How well do first-principles methods describe Ag3Ni2O4 (P63/mmc)?

Volume. In the lab it is 11.72 Å³/atom (diffraction). Calculations give 11.6 Å³/atom with DFT (r2SCAN) and 11.72 Å³/atom with r2SCAN+U.